Simulation summary

- barium gold sulfide (BaAu2S2) in I41/amd: r²SCAN calculated band gap 1.90 eV [observed: optical gap 2.49 eV (at an unstated temperature)]
- InO6SbZn2 in R3: r²SCAN static permittivity 15.6
- KCuZrS3 in Cmcm: r2SCAN+rVV10 bulk modulus 47 GPa
- scandium titanium nitride (ScTi5N6) in C2/m: r²SCAN density 5.23 g/cm³, energy above competing phases 9 meV/atom, cohesive energy 6.66 eV/atom, states at Fermi level 0.36 per eV per atom
- AlNOZn in Pca21: HSEsol net moment 0.00 μB per atom
- (101) As2OSr4 surface in I4/mmm: r2SCAN+rVV10 surface energy 0.78 J/m²
- marcasite-type RuTe2 in Pnnm: r²SCAN shear modulus 76 GPa, Young's modulus 186 GPa
- O12SbSc6 in R-3: r2SCAN, with independent particles film's extinction coefficient k at 365 nm 0.02, film's refractive index n at 365 nm 2.06
- zinc beryllium sulfide (Zn3BeS4) in I-42m, temperature: 300, grain: 20, mass of: Be, mass: 65.4: Boltzmann equation in r2SCAN, with Be's mass set to 65.4 mean lattice thermal conductivity at 300 K by the Boltzmann equation in r2SCAN, with one element's mass changed 27.20 W/(m K), lattice thermal conductivity in its best direction at 300 K by the Boltzmann equation in r2SCAN, with one element's mass changed 27.75 W/(m K), lattice thermal conductivity in its worst direction at 300 K by the Boltzmann equation in r2SCAN, with one element's mass changed 26.92 W/(m K), ratio of the best direction's lattice thermal conductivity to the worst's at 300 K by the Boltzmann equation in r2SCAN, with one element's mass changed 1.03, mean lattice thermal conductivity with one isotope of each element at 300 K by the Boltzmann equation in r2SCAN, with one element's mass changed 28.76 W/(m K), mean width of the phonons, as a share of their frequency, at 300 K by the Boltzmann equation in r2SCAN, with one element's mass changed 1.59 %
- hafnium aluminum nitride (Hf3AlN) in Cmcm, (130) slab: r²SCAN surface energy 1.95 J/m²
- Ba2NdSbO6 in R-3: HSE06 lattice thermal conductivity along a at 300 K by the Boltzmann equation in HSE06 1.30 W/(m K), lattice thermal conductivity along b at 300 K by the Boltzmann equation in HSE06 1.30 W/(m K), lattice thermal conductivity along c at 300 K by the Boltzmann equation in HSE06 1.40 W/(m K), free path beyond which half of the heat is carried at 300 K by the Boltzmann equation in HSE06 1.5 nm, mean lattice thermal conductivity with one isotope of each element at 300 K by the Boltzmann equation in HSE06 1.33 W/(m K), share of the heat-carrying phonons' scattering that is by four-phonon collisions at 300 K by the Boltzmann equation in HSE06 26.6 %
- Sr2Zn7Al in P-4m2: r²SCAN net moment 0.00 μB per atom
- Heusler Co2SiTi: Meep, on r2SCAN wire-grid extinction ratio at 365 nm 45.1 dB, wire-grid transmittance at 365 nm 62 %
- hafnium iridium nitride (Hf2IrN2) in I4/mmm: r²SCAN density 15.62 g/cm³, energy above competing phases 44 meV/atom, states at Fermi level 0.28 per eV per atom
- lanthanum indium antimonide (La2InSb4) in P-4m2: r2SCAN+rVV10 shear modulus 32 GPa, Young's modulus 80 GPa
- HfFeAl5 intermetallic in P4/mmm: r2SCAN, with independent particles film's extinction coefficient k at 193 nm 2.61, film's refractive index n at 193 nm 1.29